Computed values

GeC (space group Pm) (-1% uniaxial strain along [100]) was studied in DFT-PBE, where its a-axis length equals 4.966 Å, its b equals 2.818 Å, its unit-cell edge length c equals 7.525 Å, its D_calc equals 5.599 g/cm3, its mean nearest-neighbour (NN) spacing equals 1.826 Å and its smallest first-neighbour distance of germanium equals 2.015 Å. Within DFT-PBEsol, Ba2HgFeS4 (space group P4/mmm) (+0.5% biaxial strain in the (110) plane) is found to have an a-axis length of 4.546 Å, a unit-cell edge length c of 10.64 Å, a D_calc of 4.979 g/cm3, a mean nearest-neighbour (NN) spacing of 2.517 Å, a smallest first-neighbour distance of sulfur of 2.273 Å and a maximum first-shell bond length around sulfur of 2.364 Å. rock-salt CaO (space group Fm-3m) (at 12 GPa) was studied in DFT-r2SCAN, where its a-axis length equals 4.675 Å, its D_calc equals 3.646 g/cm3, its mean nearest-neighbour (NN) spacing equals 2.337 Å, its smallest first-neighbour distance of calcium equals 2.337 Å, its maximum first-shell bond length around calcium equals 2.337 Å and its relative volume variation equals -8.148 %. Measurements on CaO (Fm-3m) at ambient pressure find a = 4.811 Å. Measurements on CaO (cubic, Fm-3m) at ambient pressure find a density of 3.34 g/cm³ (298 K). Within DFT-PBEsol, Fe4PtNi5 (space group P2/m) (-1.5% biaxial strain in the (100) plane) is found to have an a-axis length of 6.187 Å, a b of 2.500 Å, a unit-cell edge length c of 7.431 Å, a D_calc of 10.67 g/cm3, a mean nearest-neighbour (NN) spacing of 2.439 Å and a smallest first-neighbour distance of nickel of 2.414 Å. IrPd2NiGe2 (space group P-4m2) was studied in DFT-PBEsol, where its a-axis length equals 3.673 Å, its unit-cell edge length c equals 6.356 Å, its D_calc equals 11.80 g/cm3, its mean nearest-neighbour (NN) spacing equals 2.423 Å, its smallest first-neighbour distance of germanium equals 2.420 Å and its maximum first-shell bond length around germanium equals 2.706 Å. Within DFT-PBEsol, body-centered cubic Au is found to have an a-axis length of 3.262 Å, a D_calc of 18.84 g/cm3 and a mean nearest-neighbour (NN) spacing of 2.825 Å. In the lab, Au (Fm-3m) shows a density of 19.3 g/cm³ (pure). Within DFT-PBE, PdNi3Ge2Si2 (space group Pm) (-0.75% biaxial strain in the (010) plane) is found to have an a-axis length of 5.381 Å, a b of 3.467 Å, a unit-cell edge length c of 5.842 Å, a D_calc of 7.373 g/cm3, a mean nearest-neighbour (NN) spacing of 2.349 Å and a smallest first-neighbour distance of palladium of 2.369 Å. LuNbO4 (space group P-4m2) (at 20 GPa) was studied in DFT-PBEsol, where its a-axis length equals 3.446 Å, its D_calc equals 9.226 g/cm3, its mean nearest-neighbour (NN) spacing equals 2.047 Å, its smallest first-neighbour distance of niobium equals 1.998 Å, its maximum first-shell bond length around niobium equals 1.998 Å and its relative volume variation equals -8.219 %. ZrGeSi (space group P2) (at 8 GPa) was studied in DFT-r2SCAN, where its a-axis length equals 5.080 Å, its b equals 8.625 Å, its unit-cell edge length c equals 5.147 Å, its D_calc equals 6.497 g/cm3 and its mean nearest-neighbour (NN) spacing equals 2.653 Å. Within DFT-PBEsol, MgZnTe2 (space group P3m1) is found to have an a-axis length of 4.400 Å, a unit-cell edge length c of 7.302 Å, a D_calc of 4.677 g/cm3, a mean nearest-neighbour (NN) spacing of 2.672 Å, a smallest first-neighbour distance of zinc of 2.635 Å and a maximum first-shell bond length around zinc of 2.674 Å. C54 TiSi2 (space group Fddd) (+1% biaxial strain in the (001) plane) was studied in DFT-PBEsol, where its a-axis length equals 4.806 Å, its b equals 8.259 Å, its unit-cell edge length c equals 8.481 Å, its D_calc equals 4.106 g/cm3, its mean nearest-neighbour (NN) spacing equals 2.527 Å and its smallest first-neighbour distance of titanium equals 2.539 Å. In the lab, TiSi2 (Fddd) shows a = 4.8, b = 8.27, c = 8.55 Å (quoted from Rosenkranz and Frommeyer, on the paper's own axes). In the lab, unstrained TiSi2 (Fddd) shows a density of 4.07 g/cm³. wurtzite BeO (space group P6_3mc) (+3.6% biaxial strain in the (0001) plane) was studied in DFT-PBE, where its a-axis length equals 2.811 Å, its unit-cell edge length c equals 4.348 Å, its D_calc equals 2.792 g/cm3, its mean nearest-neighbour (NN) spacing equals 1.660 Å, its smallest first-neighbour distance of oxygen equals 1.660 Å and its maximum first-shell bond length around oxygen equals 1.703 Å. As measured, unstrained BeO (P63mc) has a density of 3.02 g/cm³ (theoretical density). As measured, unstrained BeO (wurtzite, P63mc) has a = 2.698, c = 4.38 Å (298 K). Ag6AsPO8 (space group P23) (at 4 GPa) was studied in DFT-PBEsol, where its a-axis length equals 5.969 Å, its D_calc equals 6.881 g/cm3, its mean nearest-neighbour (NN) spacing equals 1.883 Å, its smallest first-neighbour distance of phosphorus equals 1.559 Å, its maximum first-shell bond length around phosphorus equals 1.559 Å and its relative volume variation equals -3.713 %. Within DFT-PBE, Hf2Ti3CN4 (space group R3m) is found to have an a-axis length of 3.117 Å, a unit-cell edge length c of 37.85 Å, a D_calc of 8.895 g/cm3, a mean nearest-neighbour (NN) spacing of 2.182 Å, a smallest first-neighbour distance of nitrogen of 2.151 Å and a maximum first-shell bond length around nitrogen of 2.288 Å. GdCuSn (space group P6_3mc) was studied in DFT-PBE, where its a-axis length equals 4.574 Å, its unit-cell edge length c equals 7.395 Å, its D_calc equals 8.415 g/cm3, its mean nearest-neighbour (NN) spacing equals 2.801 Å, its smallest first-neighbour distance of copper equals 2.714 Å and its maximum first-shell bond length around copper equals 3.072 Å. In the lab, GdCuSn (P63mc) shows a = 4.534 Å (single crystal, single-crystal X-ray diffraction). NaInO2 (space group R-3m) (at 20 GPa) was studied in DFT-PBE, where its a-axis length equals 3.154 Å, its unit-cell edge length c equals 15.36 Å, its D_calc equals 6.392 g/cm3, its mean nearest-neighbour (NN) spacing equals 2.196 Å, its smallest first-neighbour distance of sodium equals 2.291 Å and its maximum first-shell bond length around sodium equals 2.291 Å. Measurements on NaInO2 (rhombohedral delafossite, R-3m) at ambient pressure find a = 3.235 Å (hexagonal setting).